First-principles data

At the vdW-DF2 level, Cd4As2I3 (space group Pa-3) shows a unit cell dimension a of 13.704 angstrom. In the lab, it shows a = 12.993 Å (single crystal, X-ray diffraction).

At the revTPSS level, rocksalt BaSe shows a unit cell dimension a of 6.632 angstrom. Measurements on BaSe (Fm-3m) find a = 6.633 Å (cubic).

At the r2SCANh level, D022 VPt<sub>3</sub> (space group No. 139) shows a unit cell dimension a of 3.846 angstrom and a c of 7.940 angstrom. In experiments on it, a = 3.846, c = 7.796 Å.

At the revPBE+D3 level, perovskite RbMnF<sub>3</sub> (space group No. 221) shows a unit cell dimension a of 4.316 angstrom. In experiments on it, a = 4.242 Å (cubic perovskite).